* Ba2PtH6 in Cmce: GGA-PBEsol ΔHf -0.60 eV atom⁻¹
* Ti2Cu in I4/mmm, #139: PET-OMat-S (machine-learned potential) ΔHf -0.12 eV atom⁻¹ [measured: formation enthalpy -24.6 kJ/mol, or -0.08499 eV/atom (calorimetry)]
* Zr2VN3 in P-3m1, #164: GGA-PBEsol (remark: doubtful: it includes the strain energy of another functional's geometry) ΔHf -1.63 eV atom⁻¹
* WC-type NbN in P-6m2: GGA-PBE (remark: doubtful: it includes the strain energy of another functional's geometry) ΔHf -1.35 eV atom⁻¹ [measured: NbN (phase not stated): formation enthalpy -59 kcal/mol (298 K)]
* TiMo in Cmmm, #65: PET-MAD-S 1.6 (machine-learned potential) ΔHf -0.10 eV atom⁻¹
* zinc silicon diphosphide in P3m1, #156: GGA-PBE (remark: doubtful: it includes the strain energy of another functional's geometry) ΔHf -0.18 eV atom⁻¹ [measured: ZnSiP2 (I-42d): formation enthalpy -123.9 kJ/mol]
* SnPb3CGe3 in Amm2, #38: PBE+D3(BJ) (remark: doubtful: it includes the strain energy of another functional's geometry) ΔHf 0.61 eV atom⁻¹
* Sn3SiGe2C2 in Cmm2, #35: PBE+D3(BJ) (remark: doubtful: it includes the strain energy of another functional's geometry) ΔHf 0.53 eV atom⁻¹
* magnesium metagermanate in C2/m, #12: RPBE ΔHf -1.92 eV atom⁻¹ [measured: MgGeO3 (phase not stated): formation enthalpy -1208.3 kJ/mol (298 K)]
* Sn2BiSb3Te8 in Cm, #8: rev-vdW-DF2 ΔHf -0.20 eV atom⁻¹
* CeLaTe6 in Amm2, #38: SevenNet-l3i5 (machine-learned potential) (remark: doubtful: it includes the strain energy of another functional's geometry) ΔHf -1.02 eV atom⁻¹
* Hf2Si3GeN8 in Cm, #8: GGA-PBEsol (remark: doubtful) ΔHf -0.97 eV atom⁻¹